Computed values

According to DFT-HSE06, GaAlSb2 (R3m) has a HSE06 hole complexity factor of 1.6, a hole mass mh along the lowest-mass direction with the HSE06 hybrid functional of 0.32 mₑ, a HSE06 hole effective mass along the heaviest direction of 0.36 mₑ, a HSE06 minimum direct VB1–VB2 splitting near the VBM of 0.01 eV, an assured Nv*K* for holes (HSE06) of 1.6 and an assured valence-band density of states effective mass at the HSE06 level of 0.46 mₑ.

According to DFT-r2SCAN, the (110) surface of NaB6 (Pm-3m) has an E_surf of 1.74 J/m^2.

According to DFT-HSE06, Ca6ThO8 (Fm-3m) has a magnetization M of 0.00 μB per atom.

At the DFT-r2SCAN level, VAlB (Cmcm) shows an atomic volume of 10.8 Å³/atom.

According to r²SCAN+rVV10, LuAsSe (Pnma) has a magnetization M of 0.00 μB per atom.

At the HSEsol level, Sr8Pa3IrF44 (P1) shows an atomic volume of 15.4 Å³/atom.

According to an optimally tuned hybrid with spin-orbit coupling, Al2SiTe (I-42d) has a computed bandgap of 1.56 eV.

At the DFT-r2SCAN level, the Nb3Mo2Ru(010) surface (Cmmm) shows an E_surf of 2.66 J/m^2.

At the DFT-r2SCAN level, Zr3CTe (Cmcm) shows a magnetization M of 0.00 μB per atom.

According to DFT-r2SCAN, MnFeAl4 (Cmmm) has an atomic volume of 13.7 Å³/atom.

According to DFT-HSE06, Ti3O(PO4)3 (P2_1/m) has a computed bandgap of 1.79 eV.

At the r²SCAN+rVV10 level, ZrGa3 (Pm-3m) shows a ΔHf of -0.50 eV per atom.

According to DFT-r2SCAN, the (110) surface of cubic perovskite SrFeO3 (Pm-3m) has an E_surf of 1.01 J/m^2.

At the the study of a defect (r²SCAN, against HSE06's band edges) level, interstitial Cl in cubic BaZrO3 (Pm-3m) shows an E_form (mid-gap Fermi level, growth conditions favoring the defect) of 5.19 eV.

At the the study of a defect (r²SCAN+rVV10, against HSE06's band edges) level, an arsenic dopant on an iodine site (AsI) in AcH2I (P-3m1) shows an E_form (mid-gap Fermi level, growth conditions favoring the defect) of 3.95 eV.

At the DFT-r2SCAN level, a sulfur interstitial defect (S_i) in scrutinyite (lead(IV) oxide) shows a lattice volume expansion due to a single sulfur interstitial of 61.6 Å³ and a net cell magnetic moment change ΔM for one added S atom of 0.00 Bohr magnetons.

According to DFT-r2SCAN, SnGe2O6 (C2/c) has a hole polaron level above the VBM of 2.10 eV and a STH binding energy of 0.78 eV.

According to DFT-r2SCAN, Mo2OsB2 (Pnnm) has a D_calc of 12.08 g cm⁻³, an energy of cohesion of 6.69 eV per atom and a total DOS at the Fermi energy of 0.56 per eV per atom.

According to DFT-r2SCAN, Ho3GaSe2 (Immm) has an atomic volume of 23.9 Å³/atom.

At the DFT-r2SCAN level, NaHf2N3 (Cmcm) shows an atomic volume of 14.5 Å³/atom.

At the DFT-r2SCAN level, TlAl7Te16O44 (P1) shows a ΔHf of -1.62 eV per atom.

According to DFT-r2SCAN, a neutral O vacancy in Mg3Al14O24 (Cm) has a change in net magnetic moment per vacancy of 0.00 Bohr magnetons.

According to derived from HSE06, and from the study of self-trapping (r²SCAN, with the carrier's self-interaction removed), with any spin-orbit correction, CaMgTi2O6 (R3) has a computed band gap (including any spin-orbit correction) minus the self-trapped electron level depth of 3.66 eV.

At the DFT-HSE06 level, SrLaMgRuO6 (Pc) shows a computed minimum vertical gap between the valence and conduction bands of 2.74 eV.

According to DFT-r2SCAN, LaAsSe (Pnma) has a D_calc of 6.27 g cm⁻³, an energy relative to competing phases of 15 meV/atom, an energy of cohesion of 4.89 eV per atom and a total DOS at the Fermi energy of 0.00 per eV per atom.

At the HSEsol level, CsNdO2 (P6_3/mmc) (remark: 4f levels left out) shows a computed bandgap of 4.18 eV.

At the r²SCAN+rVV10 level, Cd(HF2)2 (Fddd) shows a compression modulus of 77 GPa.

According to r²SCAN+rVV10, lutetium oxysulphide (P-3m1) has an atomic volume of 15.3 Å³/atom.

At the DFT-HSE06 level, Sr3Zr2O7 (Fmm2) shows a computed bandgap of 4.83 eV.

According to r²SCAN+rVV10, In2Te3 (Imm2) has an atomic volume of 36.0 Å³/atom. Measurements on In2Te3 (F-43m) find a volume of 35.18 Å³/atom (diffraction).

At the DFT-r2SCAN level, Ca2Rh3Al (R-3m) shows a D_calc of 6.49 g cm⁻³, an energy relative to competing phases of 3 meV/atom, an energy of cohesion of 4.66 eV per atom and a total DOS at the Fermi energy of 0.42 per eV per atom.

According to r²SCAN+rVV10, the BaPt2P3(10-1) surface (P2_1/c) (remark: may be polar) has an E_surf of 1.24 J/m^2.